Cr8Tc (R-3) by DFT-r2SCAN => K<sub>0</sub> 134 GPa
orthorhombic Hg<sub>2</sub>CdTe<sub>3</sub> (Imm2) by r²SCAN+rVV10 => K<sub>0</sub> 43 GPa
CsCl-type ScPd by DFT-r2SCAN => K<sub>0</sub> 122 GPa
trigonal ZrSeS (P3m1) by r²SCAN+rVV10 => K<sub>0</sub> 36 GPa
tetragonal ZrTi<sub>2</sub>Sb (P4<sub>2</sub>/mmc) by DFT-r2SCAN => K<sub>0</sub> 109 GPa
tetragonal Co<sub>4</sub>Be<sub>3</sub>B (P4/mmm) by DFT-PBEsol => K<sub>0</sub> 242 GPa
cubic BiRhTe (P2<sub>1</sub>3) by DFT-r2SCAN => K<sub>0</sub> 103 GPa
monoclinic KCuTe<sub>2</sub> (P2<sub>1</sub>/c) by DFT-r2SCAN => K<sub>0</sub> 22 GPa
tetragonal GaSn<sub>2</sub>Bi (I-42d) by DFT-r2SCAN => K<sub>0</sub> 42 GPa
defect chalcopyrite HgGa<sub>2</sub>S<sub>4</sub> by DFT-r2SCAN => K<sub>0</sub> 44 GPa; vs experiment: bulk modulus 48.1 GPa (defect chalcopyrite, powder, high-pressure experiment)
orthorhombic CuNi<sub>3</sub>O<sub>4</sub> (Cmmm) by r²SCAN+U => K<sub>0</sub> 198 GPa
monoclinic La<sub>2</sub>SiO<sub>5</sub> (C2/c) by r²SCAN+rVV10 => K<sub>0</sub> 80 GPa
tetragonal Ba<sub>4</sub>Zr<sub>3</sub>S<sub>10</sub> (I4/mmm) by r²SCAN+rVV10 => K<sub>0</sub> 70 GPa
hexagonal Mo<sub>4</sub>Ni<sub>3</sub> (P6/mmm) by DFT-r2SCAN => K<sub>0</sub> 258 GPa
orthorhombic SrFeSbO<sub>5</sub> (Pbam) by r²SCAN+U => K<sub>0</sub> 121 GPa
orthorhombic AgMg<sub>2</sub>InS<sub>4</sub> (Pmn2<sub>1</sub>) by r²SCAN+rVV10 => K<sub>0</sub> 61 GPa
cubic DyZn (Pm-3m) by DFT-r2SCAN => K<sub>0</sub> 65 GPa
orthorhombic MnNiP (Pnma) by DFT-r2SCAN => K<sub>0</sub> 138 GPa
cubic Li<sub>2</sub>S by r²SCAN+rVV10 => K<sub>0</sub> 43 GPa; vs experiment: bulk modulus 41 GPa
monoclinic RhPd<sub>3</sub>Sb<sub>8</sub> (P2/m) by r²SCAN+rVV10 => K<sub>0</sub> 103 GPa
hexagonal Sc<sub>3</sub>In (P6<sub>3</sub>/mmc) by DFT-r2SCAN => K<sub>0</sub> 68 GPa
hexagonal HfTa<sub>3</sub>Ga<sub>2</sub> (P-6m2) by DFT-r2SCAN => K<sub>0</sub> 175 GPa
orthorhombic TaFeGe (Pnma) by DFT-PBEsol => K<sub>0</sub> 227 GPa
cubic SrCu<sub>3</sub>Mn<sub>4</sub>O<sub>12</sub> (Im-3) by r²SCAN+U => K<sub>0</sub> 217 GPa